TiV2C3 (P21/m) by r²SCAN => cell volume per atom 9.3 A^3/atom
Be7SiN6 (R-3m) by r²SCAN => cell volume per atom 7.3 A^3/atom
Pb2GaSbO6 (R3) by r²SCAN => cell volume per atom 16.8 A^3/atom
Th3N4 (I-43d) by r2SCAN+rVV10 => cell volume per atom 15.8 A^3/atom; vs experiment: Th3N4 (R-3m): volume 16.96 Å³/atom (diffraction)
TaVTc2 (Fm-3m) by r²SCAN => cell volume per atom 14.8 A^3/atom
RhPS (Pbca) by r2SCAN+rVV10 => cell volume per atom 15.2 A^3/atom
Sc3BC3 (Cmcm) by r²SCAN => cell volume per atom 12.3 A^3/atom
scandium arsenide (P63/mmc) by HSEsol => cell volume per atom 24.5 A^3/atom; vs experiment: ScAs (Fm-3m): volume 20.39 Å³/atom (diffraction)
KYTe2 (R-3m) by r²SCAN => cell volume per atom 35.7 A^3/atom
BaSF (P4/nmm) by r²SCAN => cell volume per atom 24.5 A^3/atom; vs experiment: BaSF (C2/m): volume 22.68 Å³/atom (293 K, diffraction)
Ta2CN (P63/mmc) by r²SCAN => cell volume per atom 10.9 A^3/atom
Sr15LaBi12Br4 (I4/mmm) by r2SCAN+rVV10 => cell volume per atom 37.6 A^3/atom
LiCaCuSiS4 (Pc) by r²SCAN => cell volume per atom 20.3 A^3/atom
strontium hexaaluminate (P63mc) by r²SCAN => cell volume per atom 9.2 A^3/atom
vanadium monoboride (I41/amd) by r²SCAN => cell volume per atom 9.0 A^3/atom; vs experiment: VB (Cmcm): volume 9.43 Å³/atom (diffraction)
Ni3CuBe4 (Im-3m) by r²SCAN => cell volume per atom 8.9 A^3/atom
CaAg2 (Imma) by r2SCAN+rVV10 => cell volume per atom 22.6 A^3/atom; vs experiment: volume 23.05 Å³/atom (diffraction)
baddeleyite titanium dioxide by r²SCAN => cell volume per atom 9.7 A^3/atom; vs experiment: volume 8.68 Å³/atom (diffraction)
AgGaTeS (Cc) by r²SCAN => cell volume per atom 25.8 A^3/atom
LaAs3O6 (P4332) by HSE06 => cell volume per atom 17.1 A^3/atom
ordered Ti5Ge2.5Si0.5 (I422) by r²SCAN => cell volume per atom 15.7 A^3/atom
CaB2C14 (Fmm2) by r²SCAN => cell volume per atom 11.5 A^3/atom
BeAl2SiN4 (I-4) by r2SCAN+rVV10 => cell volume per atom 9.3 A^3/atom
Hg2Be9Te9 (P3m1) by r²SCAN => cell volume per atom 24.2 A^3/atom
PaOs2 (C2221), without spin polarization by r²SCAN => cell volume per atom 17.9 A^3/atom
Hg3CrO6 (P3121) by r²SCAN => cell volume per atom 15.1 A^3/atom
Ni2In-type CaF2 (P63/mmc) by r²SCAN => cell volume per atom 12.0 A^3/atom; vs experiment: CaF2 (Fm-3m): volume 13.58 Å³/atom (diffraction)
ZnSi2C2 (R3m) by r²SCAN => cell volume per atom 12.3 A^3/atom
Be5ZnAs2Se3 (C2221) by r2SCAN+rVV10 => cell volume per atom 16.8 A^3/atom
copper tungsten sulfide (P-42c) by r2SCANh => cell volume per atom 22.9 A^3/atom
andalusite-type Al2GeO5 by r²SCAN => cell volume per atom 11.3 A^3/atom
Ca(OF2)2(PF6)2 (P-1) by r2SCAN+rVV10 => cell volume per atom 13.0 A^3/atom